DFT results

| Crystal | Symmetry | System | Functional | Atomic volume [Å³/atom] | experiment |
|---|---|---|---|---|---|
| tetragonal YSiGeNbO8 | I-4m2, no. 119 | - | PBE | 11.8 | - |
| GaBNP | P3m1 | at 5 GPa | MACE-MPA-0 (machine-learned potential) | 11.6 | - |
| trigonal GeSi5C6 | P3m1, no. 156 | -1.5% uniaxial strain along [11-20] | CHGNet 0.3.0 (machine-learned potential) | 10.7 | - |
| HfN | P63/mmc | - | SevenNet-l3i5 (machine-learned potential) | 11.7 | HfN (Fm-3m): volume = 11.53 Å³/atom (diffraction) |
| trigonal InTiAs2 | P3m1, no. 156 | - | RPBE | 27.9 | - |
| trigonal SbGaPAs | P3m1, no. 156 | - | PET-OMat-S (machine-learned potential) | 28.7 | - |
| monoclinic W2Mo2SSe7 | Pm, no. 6 | - | PET-OMat-S+D3(BJ) (machine-learned potential) | 19.6 | - |
| rhombohedral Fe6CuSn4 | R-3m, no. 166 | at 20 GPa | PBEsol | 13.3 | - |
| trigonal ordered Sn0.2Si0.8C | P3m1, no. 156 | - | PBEsol | 11.4 | - |
| SrCaAsI | Pmm2 | - | PBEsol | 43.2 | - |
| monoclinic Ti4Ni4GeSi3 | Pm, no. 6 | at 12 GPa | PBEsol | 12.3 | - |
| rhombohedral Ta3W2C5 | R-3m, no. 166 | - | r2SCAN | 10.9 | - |
| cubic Ba2NaRuO6 | Fm-3m, no. 225 | - | PBEsol | 13.7 | - |
| quartz (silicon dioxide) | P3121, no. 152 | +2% biaxial strain in the (0001) plane | PET-OMat-S+D3(BJ) (machine-learned potential) | 13.1 | unstrained SiO2 (P3221): volume = 12.56 Å³/atom (diffraction) |
| hexagonal Pd6Ge2Si | P-6, no. 174 | - | MACE-MPA-0 (machine-learned potential) | 15.2 | - |
| orthorhombic MgTiGeO5 | Amm2, no. 38 | +1.5% biaxial strain in the (100) plane | PBEsol | 11.3 | - |
| trigonal Sc2InGaO6 | P-3m1, no. 164 | -2% biaxial strain in the (0001) plane | PBEsol | 11.8 | - |
| Hg5S2Se2Te | R3m | - | PBE | 30.4 | - |
| monoclinic Sn3Ge2SiN8 | Pm, no. 6 | -2% biaxial strain in the (001) plane | r2SCAN | 13.8 | - |
| Ga4P2AsSb | R3m | - | MACE-MPA-0 (machine-learned potential) | 23.6 | - |
| cubic Nb6CoCu | Pm-3, no. 200 | -0.8% uniaxial strain along [001] | r2SCAN | 16.3 | - |
| cubic perovskite yttrium orthoaluminate | - | - | PBE | 10.2 | YAlO3 (P63/mmc): volume = 12.34 Å³/atom (diffraction) |
| Mo3ReS5Se3 | P3m1 | +2.4% uniaxial strain along [11-20] | rev-vdW-DF2 | 18.9 | - |
| monoclinic Ba2PbRuO6 | C2/m, no. 12 | - | MACE-MPA-0 (machine-learned potential) | 15.3 | - |
| monoclinic zinc metavanadate (ZnV2O6) | C2, no. 5 | - | PBEsol | 13.0 | volume = 11.07 Å³/atom (diffraction) |
| tetragonal TiHfCN | P4/mmm, no. 123 | - | LDA | 10.5 | - |
| rock-salt lead(II) selenide | - | - | PBE | 30.6 | volume = 28.71 Å³/atom (diffraction) |
| CdZnTe2 | P3m1 | - | PBE | 32.6 | - |
| trigonal TiSi2TaC4 | P3m1, no. 156 | +3% uniaxial strain along [0001] | MACE-MPA-0 (machine-learned potential) | 12.3 | - |
| trigonal HfTiSe2Te2 | P3m1, no. 156 | -0.5% biaxial strain in the (0001) plane | rev-vdW-DF2 | 26.3 | - |
| monoclinic Cu4O2SeS | P2, no. 3 | -1.5% biaxial strain in the (001) plane | PET-OMat-S (machine-learned potential) | 14.5 | - |
| monoclinic TiPdNi2Si4 | Pm, no. 6 | - | PBEsol | 13.2 | - |